{"compound": "As₃Ca₃La", "space_group": "R3c", "method": "the RPA on formation and cohesion (on PBEsol's orbitals)", "remark": "from grey As", "E_f (RPA) [eV per atom]": -1.37}
{"compound": "bismuth tribromide", "space_group": "P6₃/mmc", "method": "r2SCAN+D4", "volume [A^3/atom]": 74, "lab value": "BiBr3 (C2/m): volume = 36.37 Å³/atom (diffraction)"}
{"compound": "Li6VCl8", "space_group": "Fm-3m", "method": "DFT-r2SCAN", "net magnetic moment μ [Bohr magnetons per atom]": 0.0}
{"compound": "KHSO₅·H₂O", "space_group": "C2/c", "method": "r2SCAN+rVV10", "volume [A^3/atom]": 11}
{"compound": "AsBaLi", "space_group": "P6₃/mmc", "method": "DFT-PBE", "volume [A^3/atom]": 27}
{"compound": "Ni2FeO4", "space_group": "Fd-3m", "method": "DFT-r2SCAN", "ρ [g/cm^3]": 5.73, "E_compound − E_competing phases [meV per atom]": -8, "E_coh per atom [eV per atom]": 4.98, "D(E_F) [per eV per atom]": 0.37}
{"compound": "Rb2LiCrF6", "space_group": "Fm-3m", "method": "r2SCAN+U", "computed bandgap energy [eV]": 4.0}
{"compound": "Au₂Cl₄Mg", "space_group": "C2/m", "method": "DFT-HSE06", "computed bandgap energy [eV]": 3.1}
{"compound": "FeIn₂MnO₆", "space_group": "P1", "method": "r2SCAN+U", "enthalpy of formation [eV per atom]": -1.8}
{"compound": "Eu₂GaGe₃", "space_group": "P-3m1", "method": "DFT-r2SCAN", "maximum local magnetic moment [μ_B]": 6.79, "μ_0M_s [T]": 0.57, "absolute spin polarisation at the Fermi level [%]": 34, "ferromagnetic stabilization energy relative to the lowest competing magnetic order [meV per magnetic atom]": -14}
{"compound": "NiSb₆V₂", "space_group": "I4/m", "method": "DFT-r2SCAN", "enthalpy of formation [eV per atom]": 0.0}
{"compound": "BaPd₂Sb₂", "space_group": "P4/nmm", "method": "r2SCAN+rVV10", "ρ [g/cm^3]": 8.16, "E_compound − E_competing phases [meV per atom]": -37, "E_coh per atom [eV per atom]": 4.21, "D(E_F) [per eV per atom]": 0.49}
{"compound": "Al₂Ge₂Sc₃Ti₃", "space_group": "P4mm", "method": "DFT-PBE", "net magnetic moment μ [Bohr magnetons per atom]": 0.0}
{"compound": "Sr2CrOsO6", "space_group": "R-3", "method": "PBE+U", "computed bandgap energy [eV]": 0.4}
{"compound": "Al₂MgTe₄", "space_group": "I-4", "method": "HSE06 with spin-orbit coupling", "minimum direct gap minus fundamental gap from HSE06 with spin-orbit coupling [eV]": 0.04, "HSE06 energy gap without minus with spin-orbit interaction [eV]": 0.28}
{"compound": "CoMnS₂", "space_group": "P-3m1", "method": "r2SCAN+rVV10", "maximum local magnetic moment [μ_B]": 4.02, "μ_0M_s [T]": 0.00, "absolute spin polarisation at the Fermi level [%]": 0.0, "ferromagnetic stabilization energy relative to the lowest competing magnetic order [meV per magnetic atom]": -16}